Computed values

With ωB97M-V/SMD//B3LYP-D4 with 12 explicit outer waters, we obtain for the [Cd(C3H3N2)(H2O)5]⁺ cation in water (octahedral, singlet, ligand bound by 1 ring N; ligand, in any protonation state: pyrazole) a total charge on the outer waters from IAO population analysis of 0.33 e.
With r²SCAN ΔSCF, we obtain for an In atom (neighbours O at 2.07, 2.08, 2.12 and 2.15 Å; nearest metal Zn at 3.04 Å; 2.39 Å from the defect) at an O vacancy (charge +2; the missing O was bonded to 2 In and 1 Zn; nearest metals Zn at 2.0 Å, In at 2.4 Å, In at 2.5 Å, In at 3.4 Å and In at 3.5 Å) in amorphous 5:1:3 indium-gallium-zinc oxide (remark: not checked against measurements; a learned potential made the glass; without the cell's charged background, about 0.2 eV higher per unit of positive charge) an In 3d core-level shift (CLS) from the mean In binding energy in the pristine film of 0.76 eV.
With r²SCAN+rVV10 on rescaled rev-vdW-DF2 geometries, we obtain for Al substituting for one Si atom at a depth of 5.4 Å in Sc-terminated ScSi(010) (axes c < a < b) (remark: the same calculation in rev-vdW-DF2 missed its lab check on pure metals; run without spin, though it may be magnetic) a reaction energy ΔE for host + Al(s) → Al-substituted host + Si(s) of 0.92 eV.
With CCSD(T)//ωB97X-D3(BJ), we obtain for gas-phase dissociative attachment (e + HfF3(NH3) → F + HfF2(NH3)⁻, anion made up of weakly associated fragments) (remark: not checked against measurements) a 0 K thermochemical threshold energy of 6.44 eV.
Calculations on an O atom (bonded to 3 In and 1 Zn at 2.08 to 2.25 Å) in amorphous In-Ga-Zn oxide (In:Ga:Zn = 2:1:1) (defect-free, quenched sample 4) with LAK on r²SCAN geometries (remark: such values missed their lab check; a learned potential made the glass) yield a ¹⁷O C_Q of -2.46 MHz.
With PBEsol ΔSCF on r²SCAN+rVV10 geometries, we obtain for an O atom (bonded to C, and to Ru of the surface; one of 2 alike) of intact adsorbed CO2 on pristine RuAl (110) facet (coverage = 1.00/nm2) (remark: not checked against measurements) an O 1s BE shift (after adding the work function of the surface without adsorbates, reference: O attached to C in CO2 vapor) of -5.74 eV.
Calculations on the dissociative attachment of a free electron to CHF2O (gas phase, products CHF2⁻ and O) (parent molecule: difluoromethoxy radical) with r²SCAN-D4//ωB97X-D3(BJ) (remark: not checked against measurements) yield a 0 K thermochemical threshold energy of 3.84 eV.
Calculations on the reaction Ru(EtCp)* + H2 → RuH(EtCp)* + H* (with that H on an atom that held the fragment) on amorphous HfO2 surface with 6.7 OH groups per nm² after bis(ethylcyclopentadienyl)ruthenium reacts with O-H* to form O-Ru(EtCp)* and release ethylcyclopentadiene (slab cell with a surface area of 1.19 nm²) with optB88-vdW//r²SCAN+rVV10 (remark: not checked against measurements; one patch of a glass that a learned potential made; the reference surface relaxed to a lower form) yield an apparent activation energy relative to the separated reactants of 0.62 eV and a reaction energy before product desorption, relative to the separated reactants of 0.59 eV.
With transition-state theory on r²SCAN+rVV10 (no better than guessing on published processes), we obtain for the initial uptake of BCl3 with no inhibitor on bare Si(100), with buckled dimers (p(2×2)) versus amorphous Si2N2O with 1.7 NH2, 3.4 OH and 3.4 NH per nm² (under 10 Pa of precursor) (remark: this method missed its lab check on sticking probabilities; first steps on ideal surfaces, not a film's selectivity; one patch of a glass that a learned potential made; the limits are for a further step that takes 1 s or no time; the slab has a lower form; this approach missed its lab check on selectivity; uptake on bare Si may be too high) a lower-bound log10 uptake selectivity (rate on bare Si over rate on Si2N2O) at 500 °C of -1.3, a lower-bound log10 uptake selectivity (rate on bare Si over rate on Si2N2O) at 600 °C of -2.8, an upper limit on the base-10 logarithm of the ratio of precursor uptake rates on bare silicon versus Si2N2O at 500 °C of 0.1 and an upper limit on the base-10 logarithm of the ratio of precursor uptake rates on bare silicon versus Si2N2O at 600 °C of 0.2.
With HSE06-D3(BJ)//r²SCAN+rVV10, we obtain for the etch step (*O)SiF3 + PF3(g) → *OPF2 + SiF4(g) (PF3 breaking the last Si-O back bond; once the site has reacted with 2 HF) on OH-terminated amorphous SiO2 (4.1 OH nm⁻²) (initial coordination shell of the reacting Si: 3 F at 1.56, 1.57 and 1.57 Å plus 1 O at 1.60 Å, scissile bond 1.60 Å, supercell area 1.45 nm²) (remark: not checked against measurements; a better way to the gas may need less; one patch of a glass that a learned potential made; one site of one small amorphous model; the surface is metastable, as it has a lower form) a desorption energy E_des of the volatile product of 0.24 eV.
With DFT-PBEsol, we obtain for FeB-type YPt (r2SCAN-optimized geometry with lattice parameters b < c < a) a ⟨vF⟩ of 4.76 ×10⁵ m/s.
Calculations on the reaction O-[C3H9Si]* + MoCl5 → O-MoCl4* + [C3H9Si]Cl at a full inhibitor layer of (dimethylamino)trimethylsilane (bound by SiMe3(NMe2) + H* → SiC3H9* + C2H7N; 2.7 per nm²) on amorphous WO3 with 4.1 × 10¹⁴ OH/cm² (model of W native oxide) (lateral cell area 1.46 nm², under 10 Pa of gas) with transition-state theory on r²SCAN+rVV10 (remark: not checked against measurements; a surface atom is drawn up, over an unknown barrier; an unconfirmed saddle; one patch of a glass that a learned potential made; with estimated vibrations) yield a log10 of the forward prefactor in s⁻¹ at 400 °C, with the adsorbed state as the initial state of 11.1 and a log10 of the rate constant from the adsorbed state in s⁻¹ at 400 °C of -6.4.
With PBEsol on HSE06 geometries, we obtain for a carbon interstitial in 4H-silicon carbide (4H polytype, charge +1, spin 1/2, about C1 symmetry, nucleus: C with 4 Si at 1.84 to 1.90 Å, 2.79 Å from the atom with the most spin) a carbon-13 contact hyperfine coupling of 22.0 MHz, an axial component b of the carbon-13 hyperfine tensor (A∥ = a + 2b) of 4.37 MHz and a spin density integrated over the atom's Voronoi cell of 0.044 electrons.
Calculations on the gas-phase dissociation AlF3(NCMe) → AlF2(NCMe) + F (NCMe: acetonitrile) with B2GP-PLYP-D3(BJ)//ωB97X-D3(BJ) (remark: not checked against measurements) yield a BDE at 0 K of 7.13 eV.
With DFT-r2SCAN, we obtain for an In atom (bonded to 6 O; 2.92 Å from the defect) at interstitial H (charge +1; as a hydroxyl; nearest metals In at 2.6 Å, In at 2.7 Å, In at 2.8 Å, In at 2.9 Å and In at 3.0 Å) in amorphous InGaO_x (In/Ga = 3/1) (remark: not checked against measurements; a learned potential made the glass; includes a lasting rearrangement of the glass; without the cell's charged background, about 0.2 eV higher per unit of positive charge; with the core hole its sign may differ) an initial-state indium 1s core-electron binding energy minus its mean value in the film without defects of 0.49 eV and an initial-state In 1s core-level binding energy shift relative to the same atom in the defect-free structure of 0.22 eV.
Calculations on a-InGaZnO (In:Ga:Zn = 1:3:2) with one O atom replaced by F (Fermi energy at the conduction band edge, ½F2 and ½O2 reference states, O site formerly bound to Ga (1.84 Å), Zn (1.88 Å), In (2.22 Å)) with DFT-r2SCAN (remark: a learned potential made the glass; not checked against measurements; one site in one model) yield a formation energy in charge state +1 of -0.72 eV and a formation energy in charge state -1 of 0.55 eV.
Calculations on the reaction Sc(N(CH3)2)* → Sc(CH3NCH2)* + H* on Al/Sc-terminated Al3Sc(111) with harmonic transition-state theory on r²SCAN+rVV10//rev-vdW-DF2 (remark: the same calculation in rev-vdW-DF2 missed its lab check on barriers) yield a log10 of the forward rate coefficient in s⁻¹ at 200 °C of 3.5, a log10 of the forward rate coefficient in s⁻¹ at 300 °C of 5.2, a log10 of the forward rate coefficient in s⁻¹ at 400 °C of 6.4 and a log10 of the reverse rate coefficient in s⁻¹ per surface site at 300 °C, for unit coverages of the reacting species of 4.3.
Calculations on charge-compensated Er-doped tetragonal HfO2 (P42/nmc) with Er on 6.25% of cation sites and vacancies on 1.56% of O sites (epitaxially strained to the (001) plane of the polar phase at 0% biaxial strain, in its own lowest-energy orientation, single Hf30Er2O63 SQS) with r²SCAN+rVV10 (remark: the tetragonal cell is distorted, and is tetragonal only on average) yield a mean Born dynamical charge of Er of 3.94 e, a mean Born dynamical charge of Hf of 5.20 e and a mean Born dynamical charge of O of -2.60 e.
Calculations on the loss of one H atom from adsorbed CH3NH2 to the N/Ti-terminated TiN(100) surface, leaving CH3NH* and H* with r²SCAN+rVV10//rev-vdW-DF2 (remark: not checked against measurements) yield an energy of reaction with all species adsorbed separately of 0.56 eV.
Calculations on a complex of an oxygen interstitial and silicon substituting for gallium in IGZO (space group P2/m) (Ga and Zn ordered in rows, charge -1, on the O site with 2 Ga at 1.89 to 1.90 Å and 2 Zn at 1.99 to 2.34 Å, atom: Si with 5 O at 1.66 to 1.87 Å, part of the defect) with HSE06 ΔSCF on r²SCAN geometries (remark: such values missed their lab check; the frozen core may make Si's shifts 10 to 20% too large) yield a Si 2p core-level shift with respect to Si_Ga in the +1 charge state of -1.38 eV.
With rev-vdW-DF2, we obtain for the Langmuir–Hinshelwood step H2* + Cl* → HCl* + H* on Si-terminated tetragonal WSi2(112) (remark: this method missed its lab check) an activation energy Ea (reference: reactants adsorbed separately) of 1.19 eV.
With DFT-r2SCAN, we obtain for the Σ11 (332)[1-10] symmetric tilt grain boundary in diamond-cubic Ge (remark: may depend on the cell's size) a site-to-nucleus distance of the largest interstitial site of 2.76 Å.
Calculations on off-center O on the Si site in cobalt monosilicide (space group P213) with r²SCAN + defect scattering theory (remark: not checked against measurements; only the initial slope, as a whole at.% may add far less; it's magnetic in only some functionals; may not be converged with the cell's size) yield a dρ_0/dc (c → 0) of 1500 μΩ cm per at.%.
Calculations on PdF3 (space group R-3c) with RPBE//rev-vdW-DF2 (remark: not checked against measurements; counts from a falsely ferromagnetic state of an element; open d shells are described poorly without a U) yield a formation enthalpy of -1.16 eV/atom. As measured, PdF3 (R-3) has a formation enthalpy of -482 kJ/mol.